Computed values

1. AlLa<sub>2</sub>O<sub>6</sub>Sc (P4/mmm), under 4.5 GPa pressure: DFT (PBEsol) lattice constant a 3.897 Å, lattice constant c 7.670 Å, density 6.355 g/cm³, mean distance to the nearest neighbour 2.054 Å, shortest distance from La to its first shell of neighbours 2.693 Å, longest distance from La to its first shell of neighbours 2.775 Å
2. AlB2P2Sb (P3m1), at 10 GPa: DFT (PBE) lattice constant a 3.510 Å, lattice constant c 8.801 Å, density 4.107 g/cm³, mean distance to the nearest neighbour 2.077 Å, shortest distance from P to its first shell of neighbours 1.921 Å, longest distance from P to its first shell of neighbours 2.320 Å
3. CuNiTiZn (P4mm): DFT (PBE) lattice constant a 3.046 Å, lattice constant c 5.810 Å, density 7.253 g/cm³, mean distance to the nearest neighbour 2.539 Å
4. GaAlAsSb (R3m): DFT (PBE) lattice constant a 4.245 Å, lattice constant c 20.76 Å, density 4.511 g/cm³, mean distance to the nearest neighbour 2.545 Å
5. Li<sub>2</sub>O<sub>6</sub>TiW (Pmm2): DFT (PBE) lattice constant a 3.801 Å, lattice constant b 7.683 Å, lattice constant c 4.135 Å, density 4.697 g/cm³, mean distance to the nearest neighbour 1.841 Å
6. CoOPdSe (R3m), uniaxial strain ε = +0.75% along [0001]: DFT (PBEsol) lattice constant a 3.091 Å, lattice constant c 19.92 Å, density 7.871 g/cm³, mean distance to the nearest neighbour 2.056 Å, shortest distance from Co to its first shell of neighbours 2.014 Å, longest distance from Co to its first shell of neighbours 2.243 Å
7. Si2N2O (Cmc21), +1.2% uniaxial strain along [010]: DFT (PBE) lattice constant a 8.937 Å, lattice constant b 5.615 Å, lattice constant c 4.891 Å, density 2.712 g/cm³, mean distance to the nearest neighbour 1.677 Å, shortest distance from N to its first shell of neighbours 1.734 Å; vs experiment: Si2N2O (Cmc21): a = 8.871, b = 5.491, c = 4.85 Å (diffraction, on the paper's own axes); unstrained Si2N2O (orthorhombic, Cmc21): density = 2.81 g/cm³ (theoretical (full) density)
8. Ag<sub>2</sub>Cu<sub>2</sub>FP (P4mm), under 10 GPa pressure: DFT-LDA lattice constant a 3.696 Å, lattice constant c 5.552 Å, density 8.600 g/cm³, mean distance to the nearest neighbour 2.267 Å
9. ErMnGe3 (P63/mmc): DFT (PBE) lattice constant a 6.096 Å, lattice constant c 5.558 Å
10. AgAl<sub>4</sub> (P-6m2), (11-20) in-plane biaxial strain of -1%: DFT (PBEsol) lattice constant a 2.871 Å, lattice constant c 22.46 Å, density 4.425 g/cm³, mean distance to the nearest neighbour 2.784 Å, shortest distance from Ag to its first shell of neighbours 2.755 Å, longest distance from Ag to its first shell of neighbours 2.914 Å
11. GeMoSi<sub>3</sub>W (Amm2): r2SCAN meta-GGA lattice constant a 4.577 Å, lattice constant b 4.581 Å, lattice constant c 7.908 Å, density 8.745 g/cm³, mean distance to the nearest neighbour 2.602 Å
12. FPb<sub>2</sub>ScTe<sub>3</sub> (I4mm), under 3 GPa pressure: DFT (PBE) lattice constant a 5.466 Å, density 6.685 g/cm³, mean distance to the nearest neighbour 2.537 Å, mean distance from the Pb site to its first shell of neighbours 3.074 Å